First-principles data

VPO5 (space group P4/nmm) (started as P4/nmm) was studied in HSE06 (remark: doubtful: it relaxed to a cell whose proportions differ from the given one's by over 8%), where its computed smallest direct gap equals 3.458 eV, its shear modulus (Hill average) equals 28.32 GPa, its Young's modulus (Hill average) equals 70.68 GPa, its elastic constant C11 equals 264.2 GPa, its elastic constant C12 equals 94.02 GPa and its elastic constant C13 equals 6.89 GPa.
Within PBE0, monoclinic NaGaCl3Br (space group Cm, no. 8) (-3.6% strain along the [010] axis, no transverse cell relaxation) is found to have a computed smallest direct gap of 6.052 eV.
tetragonal AgAl3In2Se8 (space group P-4, no. 81) was studied in HSE12, where its computed smallest direct gap equals 2.302 eV and its median energy of the optical transitions equals 6.722 eV.
α-cristobalite GeO2 (space group P41212, no. 92) was studied in r2SCAN, where its computed smallest direct gap equals 4.073 eV. In experiments on GeO2 (rutile, P42/mnm), the band gap is 4.68 eV (10 K, optical absorption).